DFT results

1. ordered GaSb₀.₂₅As₀.₇₅ in P4̄3m, on the lattice of In4SbAs3: MACE-MPA-0 (machine-learned potential) modulus of rigidity (Hill average) 24.42 GPa, Young's modulus (Voigt–Reuss–Hill average) 51.97 GPa, C11 44.96 GPa, C12 7.34 GPa, C44 29.07 GPa, Poisson's ratio from the Hill-averaged bulk and shear moduli 0.064
2. Zn₂C in Pnnm: PET-MAD-S 1.6 (machine-learned potential) modulus of rigidity (Hill average) 69.25 GPa, Young's modulus (Voigt–Reuss–Hill average) 176.8 GPa, Poisson's ratio from the Hill-averaged bulk and shear moduli 0.276, longitudinal wave velocity of the polycrystalline aggregate 5.921 km s⁻¹, S-wave velocity of the polycrystalline material 3.291 km s⁻¹, Debye temperature from elastic wave velocities 472.0 K
3. dimanganese silicate (Mn₂SiO₄) in I4̄2m: PET-OMat-S (machine-learned potential) (remark: not the ground state) modulus of rigidity (Hill average) 24.96 GPa, Young's modulus (Voigt–Reuss–Hill average) 68.30 GPa, C11 125.9 GPa, C12 79.98 GPa, C13 75.14 GPa, C33 87.79 GPa [observed: Mn2SiO4 (Pnma): shear modulus = 54.5 GPa (300 K, isotropic average)]
4. AlGaPSb in P3m1: PET-MAD-S 1.6 (machine-learned potential) modulus of rigidity (Hill average) 33.63 GPa, Young's modulus (Voigt–Reuss–Hill average) 84.97 GPa, C11 102.2 GPa, C12 38.74 GPa, C13 30.05 GPa, C33 139.3 GPa
5. Zn₂Cd₂S₃Se in P3m1: DFT-r2SCAN modulus of rigidity (Hill average) 22.70 GPa, Young's modulus (Voigt–Reuss–Hill average) 60.86 GPa, C11 90.52 GPa, C12 47.91 GPa, C13 43.54 GPa
6. SnAgNa₂ in P6₃/mmc: MACE-MPA-0 (machine-learned potential) modulus of rigidity (Hill average) 11.86 GPa, Young's modulus (Voigt–Reuss–Hill average) 31.27 GPa, C11 49.50 GPa, C12 30.16 GPa, C13 14.92 GPa, C33 42.96 GPa
7. defect chalcopyrite cadmium gallium telluride: DFT-PBE modulus of rigidity (Hill average) 15.26 GPa, Young's modulus (Voigt–Reuss–Hill average) 38.09 GPa, C11 37.70 GPa, C12 15.24 GPa, C13 20.40 GPa
8. hexagonal cadmium(II) telluride: DFT-PBEsol modulus of rigidity (Hill average) 13.59 GPa, Young's modulus (Voigt–Reuss–Hill average) 36.75 GPa, C11 60.35 GPa, C12 34.18 GPa, C13 28.02 GPa [observed: CdTe (F-43m): shear modulus = 14.2 GPa; CdTe (zincblende, F-43m): Young's modulus = 37 GPa]
9. Tl₃Cl₂Br in P6̄m2: MACE-MPA-0 (machine-learned potential) modulus of rigidity (Hill average) 4.90 GPa, Young's modulus (Voigt–Reuss–Hill average) 13.52 GPa, C11 22.05 GPa, C12 16.79 GPa, C13 15.01 GPa, C33 34.24 GPa
10. wurtzite zinc monoxide in P6₃mc: rev-vdW-DF2 modulus of rigidity (Hill average) 40.44 GPa, Young's modulus (Voigt–Reuss–Hill average) 110.4 GPa, energy relative to the P42/mnm phase -32.82 meV per atom, Poisson's ratio from the Hill-averaged bulk and shear moduli 0.365, longitudinal wave velocity of the polycrystalline aggregate 5.852 km s⁻¹ [observed: shear modulus = 45 GPa (hexagonal, polycrystal, 293 K), Young's modulus = 123 GPa (298 K, isotropic average from single-crystal elastic constants), Poisson's ratio = 0.358 (single crystal), longitudinal speed of sound = 6.4 km/s (300 K)]
11. ScGaO3 in R32: MACE-MPA-0 (machine-learned potential) modulus of rigidity (Hill average) 76.41 GPa, Young's modulus (Voigt–Reuss–Hill average) 200.4 GPa, C11 304.9 GPa, C12 140.8 GPa, C13 112.0 GPa, C33 264.7 GPa
12. Al₂CuAg in P6̄m2: EAM (force field) (remark: doubtful: it relaxed to a cell whose proportions differ from the given one's by over 8%) modulus of rigidity (Hill average) 29.17 GPa, Young's modulus (Voigt–Reuss–Hill average) 79.97 GPa, C11 168.1 GPa, C12 99.47 GPa, C13 71.18 GPa, C33 128.2 GPa
13. Ba2BiSbO6 in R-3: MACE-MPA-0 (machine-learned potential) (remark: doubtful: the cell is unstable against strain in DFT) modulus of rigidity (Hill average) 43.90 GPa, Young's modulus (Voigt–Reuss–Hill average) 117.5 GPa, C11 184.9 GPa, C12 109.9 GPa, C13 82.08 GPa, C33 173.4 GPa
14. AlAgTi in P3m1: DFT-PBEsol modulus of rigidity (Hill average) 36.77 GPa, Young's modulus (Voigt–Reuss–Hill average) 99.55 GPa, C11 166.5 GPa, C12 100.4 GPa, C13 67.29 GPa, C33 217.1 GPa
15. W₆Ta in I4/mmm: PET-MAD-S 1.6 (machine-learned potential) modulus of rigidity (Hill average) 114.2 GPa, Young's modulus (Voigt–Reuss–Hill average) 291.9 GPa, C11 377.2 GPa, C12 140.6 GPa, C13 144.6 GPa, C33 359.2 GPa
16. Sr3ZnFe2O6 in P4/mmm: SevenNet-l3i5 (machine-learned potential) modulus of rigidity (Hill average) 49.04 GPa, Young's modulus (Voigt–Reuss–Hill average) 125.4 GPa, C11 189.8 GPa, C12 119.8 GPa, C13 33.59 GPa, C33 138.7 GPa
17. titanium monoaluminide (TiAl) in P4/mmm, on the lattice of MnAl: PET-OMat-S (machine-learned potential) modulus of rigidity (Hill average) 99.49 GPa, Young's modulus (Voigt–Reuss–Hill average) 260.4 GPa, C11 333.6 GPa, C12 149.2 GPa, C13 203.9 GPa, C33 263.1 GPa [observed: unstrained TiAl (L1_0 (gamma), P4/mmm): Young's modulus = 174.1 GPa (polycrystal, 298 K, single-phase, composition off-stoichiometric, electropolished, tensile test); unstrained TiAl (γ, P4/mmm): shear modulus = 70.1 GPa]
18. ordered In₀.₇₅Ga₀.₂₅Te in P3m1: PBE+D3(BJ) modulus of rigidity (Hill average) 14.47 GPa, Young's modulus (Voigt–Reuss–Hill average) 36.20 GPa, C11 53.89 GPa, C12 17.41 GPa, C13 12.63 GPa, C33 32.92 GPa
19. NbTiSrBaO₆ in F4̄3m: SevenNet-0 (machine-learned potential) modulus of rigidity (Hill average) 80.10 GPa, Young's modulus (Voigt–Reuss–Hill average) 205.5 GPa, C11 270.9 GPa, C12 101.0 GPa, C44 77.02 GPa, Poisson's ratio from the Hill-averaged bulk and shear moduli 0.283
20. h-Al₂Ti: PET-OMat-S (machine-learned potential) modulus of rigidity (Hill average) 73.49 GPa, Young's modulus (Voigt–Reuss–Hill average) 178.8 GPa
21. ordered Ta₀.₅Nb₀.₅N in Pm: PET-OMat-S (machine-learned potential) modulus of rigidity (Hill average) 168.6 GPa, Young's modulus (Voigt–Reuss–Hill average) 424.2 GPa, Poisson's ratio from the Hill-averaged bulk and shear moduli 0.258, longitudinal wave velocity of the polycrystalline aggregate 6.943 km s⁻¹, S-wave velocity of the polycrystalline material 3.965 km s⁻¹, Debye temperature from elastic wave velocities 578.0 K
22. zinc-blende GaP in F-43m: r²SCAN+D4 modulus of rigidity (Hill average) 59.25 GPa, Young's modulus (Voigt–Reuss–Hill average) 145.8 GPa, C11 144.7 GPa, C12 62.72 GPa, C44 75.83 GPa [observed: shear modulus = 58 GPa (zincblende, isotropic polycrystal average), Young's modulus = 139 GPa (polycrystal, 298 K), C11 = 141.2 GPa (cubic ZnS structure), C12 = 62 GPa, C44 = 70.3 GPa (zincblende, 300 K)]
23. Ni₂Pt₂GeSi₃ in Pm: PET-OMat-S (machine-learned potential) modulus of rigidity (Hill average) 62.41 GPa, Young's modulus (Voigt–Reuss–Hill average) 165.4 GPa
24. RbCsClI in R3m: PET-OMAD-S (machine-learned potential) modulus of rigidity (Hill average) 5.54 GPa, Young's modulus (Voigt–Reuss–Hill average) 14.40 GPa, C11 18.79 GPa, C12 7.04 GPa, C13 10.07 GPa, C33 16.38 GPa